Calculated properties

As4XeKrO6 (space group P1); hybrid DFT (HSE06); theoretical least direct gap 5.70 eV
Ra₂Ba₂Pd₁₁Cd₂ (space group No. 166); DFT (r2SCAN); density 9.29 g/cm³; cohesive energy 3.66 eV/atom; states at Fermi level 0.355 per eV per atom
AuBr (space group P42/ncm); r²SCAN+rVV10; magnetic moment 0.0 μB/atom
LiCaN (space group No. 62); DFT (r2SCAN); volume 14 Å³/atom
sodium orthovanadate (space group No. 121); hybrid DFT (HSE06); theoretical least direct gap 5.22 eV
SrAgSb (space group No. 129); r²SCAN+rVV10; magnetic moment 0.0 μB/atom
Ba2ThN2 (space group P-3m1), (10-13) surface; r²SCAN+rVV10; work function 2.4 eV
Li₄BaNi (space group No. 125); DFT (r2SCAN); volume 24 Å³/atom
ZnTe, doped with 10^17.62 cm⁻³ P, grown at 1000 °C with anion share 0.31 and 10^0 bar of hydrogen; VASP (PBEsol) (remark: in holes, at the solubility limit); log10 of the doping limit per cm³ 20.28
TiW₂Os₃N₂ (space group No. 164), (101̄0) slab; DFT (r2SCAN); surface energy 2.8 J/m2
B2 LaAg; DFT (r2SCAN); magnetic moment 0.0 μB/atom
La6Ni4RuAl3Sn (space group P-6m2); DFT (r2SCAN); density 6.67 g/cm³; energy above competing phases 36 meV/atom; cohesive energy 4.70 eV/atom; states at Fermi level 0.87 per eV per atom
NaBaPt (space group No. 216); DFT-PBE; density 5.96 g/cm³; energy above competing phases 161 meV/atom; cohesive energy 3.21 eV/atom; states at Fermi level 1.14 per eV per atom
K₂ZrTeO₆ (space group No. 225); hybrid DFT (HSE06); theoretical band gap 4.2 eV
SmTmBC2 (space group I4mm); DFT (r2SCAN); density 8.04 g/cm³; energy above competing phases 33 meV/atom; states at Fermi level 0.42 per eV per atom
BaPbSnF6 (space group P4/nmm); r²SCAN+rVV10; volume 17 Å³/atom
Zn₂ScO₂N (space group No. 164); HSE06+D3; volume 12 Å³/atom
CaAuBi (space group No. 216); DFT-PBE; volume 28 Å³/atom [experimental value: volume 26.80 Å³/atom (diffraction)]
KCu₄S₃ (space group No. 123); DFT (r2SCAN); magnetic moment 0.0 μB/atom
Pt₃Ga/Re/Ru(0001) under −0.2% strain at 190 °C; VASP (RPBE); d-band centre -2.77 eV; lowest exchange energy with the second layer 1.62 eV; CO adsorption energy -0.821 eV; M-CO stretch of atop CO 435 cm⁻¹; C-O stretch of atop CO 2068 cm⁻¹
BiI3 (space group Cmcm); DD-r²SCANH with spin-orbit coupling; excess of the least direct gap over the band gap by DD-r2SCANH 0.22 eV
LiPaRh2 (space group Fm-3m), (110) surface; DFT (r2SCAN); surface energy 1.0 J/m2
Y₇Sn₃C₂ (space group No. 139), (001) slab; RPBE; adsorption energy of N by RPBE -0.41 eV
Th₂O₂Te (space group No. 139); DFT (r2SCAN); density 9.96 g/cm³; cohesive energy 6.86 eV/atom; states at Fermi level 0.60 per eV per atom
Ba₂Rh₅B₄ (space group No. 69); DFT (r2SCAN); volume 15 Å³/atom
Pb2ZnTeO6 (space group Fm-3m); r²SCAN+rVV10; electron effective mass 0.32 m_e
P-doped Si (20 nm, 1×10²¹ cm⁻³) on B-doped Si (1×10¹⁷ cm⁻³) annealed for 0.0036 s at 1250 °C; r²SCAN solubility by mass action in a pair-diffusion simulation; active dopant at the surface 33.8 10¹⁹ cm⁻³
calcium magnesium silicide (space group No. 139), (110) slab; DFT (r2SCAN); surface energy 0.7 J/m2
LaAu (space group No. 225), (210) slab; DFT-PBE; surface energy 0.7 J/m2
HfN/AlN/GaN heterostructure under −1.8% strain with a 14-monolayer barrier and In in plane 4 of the channel; our DFT code (LDA) (remark: planes in order from the GaN); sheet density 43.4 10¹²/cm²; mean barrier height 1.46 eV; least buckling of a nitride plane 0.56 Å; depth of the electron gas 7.48 Å
Na₄ZnO₃ (space group No. 12); DFT (r2SCAN); magnetic moment 0.0 μB/atom
beta-lithium nitride (space group No. 194); an optimally tuned hybrid; theoretical band gap 2.7 eV [experimental value: Li3N (P6/mmm): band gap 2.2 eV (300 K)]